Computed values

BLYP gives corundum-type Mg4O9Ta2 (remark: the highest of several in any direction) a longitudinal-optical (LO) phonon frequency at the Brillouin zone center of 766 1/cm.
r²SCAN0 predicts that C15 YFe2 (Fd-3m) has an average volume per atom of 18.0 A^3/atom.
PBE0 predicts that Ba3P4S16Tb2 (Pbcn, no. 60) (r2SCAN-optimized structure) (remark: 4f levels left out) has a computed minimum direct band gap of 4.13 eV.
revPBE+D3 gives orthorhombic lanthanum ferrite (Pnma, no. 62) (remark: in its own antiferromagnetic order) a net magnetization of 0.00 μB/atom. Experimentally, it has a saturation moment per atom of 0.0088 μB (orthorhombic perovskite, single crystal, in a saturating field, weak ferromagnetic moment of canted antiferromagnet, bulk).
r2SCAN meta-GGA gives Ga2Ru (Fddd, no. 70) a length of lattice vector a of 4.728 angstrom and a cell length b of 8.190 angstrom. Experiment gives it a = 8.19, c = 8.712 Å (orthorhombic TiSi2 type, ceramic, powder XRD, on the paper's own axes).
DFT (PBE) gives CeRh3 (Pm-3m, no. 221) a length of lattice vector a of 4.060 angstrom. As measured, it has a = 4.012 Å (Cu3Au type).
optB88-vdW gives cobalt diphosphide (P21/c, no. 14) a computed band gap of 0.44 eV. As measured, it has a band gap of 0.34 eV (powder, temperature dependence of resistivity).
r2SCAN meta-GGA gives goslarite (ZnSO4·7H2O) a cohesive energy E_coh of 3.71 eV/atom.
PBE+D3 predicts that palladium(II) selenide (P42/mbc, no. 135) has an E_f of -0.30 eV/atom.
HSE06+D3 predicts that bismuth zinc oxyborate (Pba2, no. 32) has an average volume per atom of 11.9 A^3/atom. In experiments on it, the volume is 12.13 Å³/atom (293 K, diffraction).
rVV10 gives half-Heusler MnNiSb (F-43m) a m_spin(Mn) of 3.60 μB and a m_spin(Ni) of 0.30 μB. When it is measured, the ordered moment is 3.85 μB (for Mn, XMCD sum rules) and the ordered moment is 0.19 μB (for Ni, 15 K, polarized neutron scattering).
optB88-vdW predicts that B19 PdTi (Pmma, no. 51) has a length of lattice vector a of 4.587 angstrom, a cell length b of 2.785 angstrom and a lattice constant c of 4.886 angstrom. Measurements on it find a = 4.56 Å (powder, X-ray diffraction, on the paper's own axes).
r²SCAN+D4 predicts that chalcopyrite zinc silicon phosphide has a low-frequency dielectric constant of 11.2. When ZnSiP2 (I-42d) is measured, the static permittivity is 11.2.
B3LYP gives TlPbI3 (Cmcm) (on the r2SCAN+rVV10 structure) a computed minimum direct band gap of 3.21 eV. Measurements on it find a band gap of 2.3 eV.
RPBE predicts that calcium hexaboride (Pm-3m, no. 221) has a C33 of 416 GPa, a C44 of 40.4 GPa and a C66 of 40.4 GPa.
HSE06 hybrid DFT predicts that α-potassium lutetium tungstate has a computed band gap of 5.14 eV.
BLYP predicts that perovskite KMgF3 (Pm-3m) has an E_f of -3.43 eV/atom.
B3LYP gives cubic double perovskite barium magnesium tungstate (remark: the highest of several) a longitudinal-optical (LO) phonon frequency at the Brillouin zone center of 689 1/cm.
OFR2 gives carlinite (thallium(I) sulfide) an average volume per atom of 28.9 A^3/atom. In experiments on it, the volume is 28.71 Å³/atom (diffraction).
revPBE predicts that Ni3Ti-type Pd3Ti has a length of lattice vector a of 5.584 angstrom and a lattice constant c of 9.119 angstrom. In the lab, it shows a = 5.48 Å (hexagonal).
MACE-MPA-0 (a learned potential that was trained on PBE), at its own relaxed structure and not DFT's gives Os2Si3 (Pbcn) an E_f of -0.43 eV/atom. Experimentally, Os2Si3 (Pbcn) has a formation enthalpy of -49.5 kcal/mol, or -0.429 eV/atom (298 K).
BLYP gives hcp erbium a modulus of elasticity in shear (isotropic) of 27.0 GPa, an aggregate Young's modulus of 67.0 GPa, a Poisson's ratio of a randomly oriented polycrystal of 0.238, a C11 of 78.0 GPa, a C12 of 24.3 GPa and a C13 of 24.0 GPa. In experiments on Er (P63/mmc), the shear modulus is 29.6 GPa (low reliability), the Young's modulus is 73.4 GPa (hcp), the Poisson's ratio is 0.237 (polycrystal, 295 K), the C11 is 84.1 GPa (single crystal), the C12 is 29.26 GPa (hcp, 300 K, adiabatic) and the C13 is 22.7 GPa (hcp, single crystal, 298 K).
HSEsol gives seligmannite (AsCuPbS3) an average volume per atom of 22.2 A^3/atom. Measurements on AsCuPbS3 (Pmn21) find a volume of 22.49 Å³/atom (diffraction).
vdW-DF2 predicts that cubic perovskite potassium manganese fluoride has a compression modulus of 61 GPa. Experimentally, it has a bulk modulus of 63.22 GPa (perovskite, single crystal, 298 K, isothermal, ultrasonic pulse).